DFT results

| formula | symmetry | case | theory | remark | result | experimental value |
|---|---|---|---|---|---|---|
| monoclinic SnGe₃Se₂Te₂ | #6 | - | DFT-LDA | doubtful: it includes the strain energy of another functional's geometry | formation energy -0.1 eV atom⁻¹ | - |
| W2MoO9 | Cmmm | - | DFT (PBE) | - | G_VRH 109.3 GPa; modulus of elasticity (Hill average) 270.6 GPa | - |
| orthorhombic praseodymium manganese germanide (Pr₂Mn₃Ge₂) | #51 | - | DFT (PBE) | - | unit cell dimension a 8.959 Å; b-axis lattice constant 4.141 Å; lattice parameter c 7.521 Å | - |
| hexagonal bismuth vanadium selenide (BiVSe₄) | #187 | under biaxial strain of +0.5% in the (0001) plane | PBE+D3(BJ) | - | DOS near E_F (about ±0.2 eV) 0.536 states/eV per atom; spin polarisation of the electronic states near the Fermi level -5.11 %; maximum local spin moment 0.982 μ_B; total energy per atom referenced to zero strain 0.337 meV/atom; average in-plane stress (tensile positive) 0.437 GPa | - |
| monoclinic sodium tin oxide (Na₄SnO₃) | #9 | -2.4% biaxial strain in (100), no Poisson relaxation | GLLB-SC | - | electron band mass 1.43 m_0 | - |
| tetragonal intermetallic SrAl₄ | #139 | under biaxial strain of +0.8% in the (100) plane | DFT (PBEsol) | - | lattice parameter c 11.29 Å; density 2.954 g/cm3; mean nearest-neighbour (NN) spacing 2.790 Å; smallest first-neighbour distance of strontium 3.383 Å; longest Sr–neighbour distance in the first coordination sphere 3.604 Å; strain component in the direction normal to (100) -0.751 % | unstrained SrAl4 (I4/mmm): a = 4.45, c = 11.187 Å (single crystal, single-crystal X-ray diffraction), density = 2.948 g/cm³ (X-ray density) |
| trigonal ordered MgS₀.₅Te₀.₅ | #156 | under biaxial strain of -1.2% in the (11-20) plane | DFT (PBE) | - | V/N 28 Å³/atom | - |
| orthorhombic barium strontium titanium oxide (BaSrTi₂O₆) | #25 | - | GLLB-SC | - | computed VBM–CBM gap 3.9 eV | Ba0.5Sr0.5TiO3 (alloy, Pm-3m): optical gap = 3.2 eV (film, spin-coated at 8000 rpm on Si, annealed at 850 C, Tauc plot from reflectance) |
| Nb4VN5 | I4/mmm | +1% biaxial strain in the (100) plane | DFT (PBEsol) | - | V/N 10 Å³/atom | - |
| AsSbSTe₂ | - | two-dimensional (2D) nanosheet | DFT (PBEsol) | - | formation energy -0.1 eV atom⁻¹ | - |
| rhombohedral Pb₃P₂O₈ | - | under biaxial strain of +2% in the (11-20) plane | rev-vdW-DF2 | - | total energy per atom referenced to zero strain 1.872 meV/atom; average in-plane stress (tensile positive) 1.306 GPa | - |
| orthorhombic intermetallic Mn₃PtZn₄ | #65 | - | SevenNet-l3i5 (machine-learned potential) | - | B_0 94 GPa | - |
| SnSi2O6 | C222 | +3% biaxial strain in the (001) plane | PET-OMat-S (machine-learned potential) | - | total energy per atom referenced to zero strain 8.269 meV/atom; average in-plane stress (tensile positive) 2.651 GPa | - |
| Bi₂Te₂S | - | two-dimensional (2D) nanosheet, uniaxial strain ε_xx = +2.4%, x ∥ shortest lattice vector | DFT (PBE) | - | electron band mass 0.10 m_0 | - |
| antifluorite Mg₂Pb | - | - | MACE-MPA-0 (machine-learned potential) | - | G_VRH 14.02 GPa; modulus of elasticity (Hill average) 36.80 GPa; C11 47.61 GPa; C12 25.11 GPa; C44 16.25 GPa; VRH Poisson's ratio 0.312 | shear modulus = 28.4 GPa (Voigt average from measured stiffnesses), Young's modulus = 68.2 GPa, C11 = 71.7 GPa, C12 = 22.1 GPa, C44 = 30.9 GPa, Poisson's ratio = 0.21 |
| PtNiGeSi | P21/m | - | r2SCAN meta-GGA | - | DOS near E_F (about ±0.2 eV) 0.346 states/eV per atom | - |
| zinc-blende InAs | F-43m | +1% uniaxial strain along [111] | DFT (PBEsol) | without LO-TO splitting | maximum zone-center phonon frequency (no LO-TO splitting) 208 cm^-1 | unstrained InAs (F-43m): highest zone-centre phonon = 215 cm⁻¹ (polycrystal, far-infrared reflectivity) |
| monoclinic SnZr₃S₂Se₆ | #6 | - | GFN1-xTB (tight binding) | doubtful: it relaxed to a cell whose proportions differ from the given one's by over 8% | V/N 22 Å³/atom | - |
| GaAlPSb | Pmm2 | - | r2SCAN meta-GGA | - | V/N 25 Å³/atom | - |
| tetragonal intermetallic TiCo₂Al₂ | #107 | ε_[100] = +1%, uniaxial | DFT (PBEsol) | - | DOS near E_F (about ±0.2 eV) 0.741 states/eV per atom; total energy per atom referenced to zero strain 0.693 meV/atom; uniaxial tensile stress (negative in compression) 1.753 GPa | - |
| tetragonal ordered Ge₀.₅Si₂.₅N₄ | #82 | under uniaxial strain of +1.5% in the [110] direction, other dimensions fixed | DFT-LDA | doubtful | reciprocal of the direction-averaged inverse hole effective mass 1.259 m_0 | - |
| monoclinic BiSbNb₂Cl₁₆ | #5 | under uniaxial strain of +3% in the [010] direction, other dimensions fixed | DFT (PBE) | - | computed VBM–CBM gap 1.6 eV | - |
| CoPt3Cu2 | P3m1 | -1.5% biaxial strain in the (11-20) plane | DFT (PBEsol) | - | net spin moment 0.4 μB/atom | - |
| monoclinic ordered Cd₀.₅Hg₀.₅Br₂ | #12 | - | GLLB-SC | - | reciprocal of the direction-averaged inverse hole effective mass 1.081 m_0 | - |